DFT results

DFT (PBE) gives a (001) film of Mo (about 8 Å thick, with W for the outermost Mo) a density of states within about 0.2 eV of the Fermi level of 1.326 states/eV per atom. MACE-MPA-0 (machine-learned potential) predicts that the (010) surface of orthorhombic Mg2CdZnO4 (magnesium cadmium zinc oxide) in Amm2 (12.0 Å film) has a surface energy of 0.9 J/m2. rev-vdW-DF2 predicts that cubic perovskite CsCdBr3 in Pm-3m has a longitudinal speed of sound in a polycrystal of 3.174 km/s, a transverse speed of sound in a polycrystal of 1.738 km/s and an elastic Debye temperature of 177.6 K. HSE06@PBE predicts that a 2D form of monoclinic SnSSe in C2/m (2 layers) has an ionization energy of 6.6 eV. DFT (PBE) predicts that the monoclinic Pt-Au compound PtAu5 (100) surface in C2/m (7.1 Å film) has a surface energy of 0.8 J/m2. MACE-MPA-0 (machine-learned potential) gives tetragonal Ba2TaSnO6 (barium tantalum tin oxide) in P4/mmm an elastic constant C44 of 66.91 GPa and a Poisson's ratio (Hill average) of 0.210. DFT (PBE) predicts that the (010) surface of orthorhombic InAlN2 (indium aluminum nitride) in Pmc21 (5.8 Å film) has an electron affinity of 4.0 eV. Measurements on bulk Fe (Im-3m) find a band gap of 0 eV (a metal, no gap). rSCAN predicts that the hcp elemental iron (0001) surface in P63/mmc (3.8 Å film) (remark: doubtful) has a calculated band gap of 0.0 eV. r2SCAN+D3(BJ) predicts that the hexagonal Ba2Ag2PBi (11-20) surface in P-6m2 (4.7 Å film) (remark: doubtful: it includes the strain energy of another functional's geometry) has a surface energy of 0.7 J/m2. As measured, MoP (P-6m2) has a = 3.23 Å (hP2) and a density of 7.34 g/cm³. DFT-LDA predicts that hexagonal molybdenum monophosphide has a lattice constant a of 3.197 Å, a lattice constant c of 3.163 Å, a density of 7.529 g/cm³, a mean distance to the nearest neighbour of 2.431 Å and a shortest distance between two atoms of 2.431 Å. SevenNet-l3i5 (machine-learned potential) predicts that the (001) surface of rock-salt RbF in Fm-3m (11.5 Å film) has a surface energy of 0.2 J/m2. DFT-LDA predicts that trigonal Ta2NbV3N6 (tantalum niobium vanadium nitride) in P31m has an energy of formation of -1.3 eV/atom. r2SCAN meta-GGA gives the orthorhombic HfTiCSi (100) surface in Pmn21 (6.1 Å film) a work function of 3.2 eV. PBE+D3(BJ) gives monoclinic In6Se5S in Cm a mean electron mass of 0.07 m_e. DFT (PBE) predicts that rhombohedral K2Sn2O3 has an energy of formation of -1.4 eV/atom. PBE0@PBE gives the (11-20) surface of Ga2AlP2As in P3m1 (3.9 Å film) a calculated smallest direct gap of 3.439 eV. r2SCAN meta-GGA gives orthorhombic Pb5S4Se in Immm a lattice constant a of 4.252 Å, a lattice constant b of 6.022 Å and a lattice constant c of 21.27 Å. DFT (PBEsol) gives monoclinic In3Al3AsP5 in Cm (remark: doubtful) a mean electron mass of 0.22 m_e. DFT (PBEsol) predicts that rhombohedral GeTiSn2O8 in R3m has an energy of formation of -1.8 eV/atom. SevenNet-0 (machine-learned potential) gives the (010) surface of orthorhombic CoNiAs2 (cobalt nickel arsenide) in Pnnm (12.5 Å film) a surface energy of 0.7 J/m2. PET-OMat-S (machine-learned potential) predicts that tetragonal Ta-Ti-Ru compound TaTiRu2 in P4/mmm has a volume of 15 Å³/atom. DFT (PBE) gives the (110) surface of cubic ZrPtSi (zirconium platinum silicide) in F-43m (10.7 Å film) (remark: doubtful: the gap is so narrow that the bands may be crossed or inverted) a calculated band gap of 0.1 eV. DFT-LDA predicts that trigonal Ga2AlP3 (gallium aluminum phosphide) in P3m1 (remark: doubtful: it includes the strain energy of another functional's geometry) has an energy of formation of -0.5 eV/atom. WC gives trigonal B2NP in P3m1 a calculated band gap of 0.3 eV. SevenNet-0 (machine-learned potential) predicts that orthorhombic SnGeO4 in Cmmm has a volume of 11 Å³/atom. DFT (PBE) gives the (11-20) surface of MgZnSSe in P3m1 (4.1 Å film) a surface energy of 0.3 J/m2. DFT (PBEsol) predicts that tetragonal LaYCuO4 (lanthanum yttrium copper oxide) in I4mm has a lattice constant a of 3.891 Å and a lattice constant c of 12.06 Å. As measured, Si (Ia-3) has a volume of 18.26 Å³/atom (diffraction). GFN1-xTB (tight binding) gives elemental silicon-III a volume of 20 Å³/atom. When Bi2GeO5 (orthorhombic, Cmc21) is measured, the optical gap is 3.35 eV (powder, nanostructure, from absorption edge near 370 nm, nanosheet microflowers, UV-vis diffuse reflectance). DFT (PBEsol) predicts that a neutral O vacancy (1-fold site) in Bi2GeO5 in Cmc21 (32-atom cell) has a calculated widest gap near the Fermi level of 2.312 eV and a calculated gap between filled and empty levels of 2.312 eV. DFT (PBE) predicts that monoclinic Mg2Sn3Ge3O8 in Pm (remark: doubtful: it includes the strain energy of another functional's geometry) has an energy of formation of -1.5 eV/atom. r2SCAN meta-GGA gives a neutral H vacancy in Li4RhH4 in I4/m (36-atom cell) a density of states within about 0.4 eV of the Fermi level of 0.127 states/eV per atom. DFT (PBE) predicts that a (110) film of AlAs (about 12 Å thick, with P for the outermost As) has an electron affinity of 4.4 eV.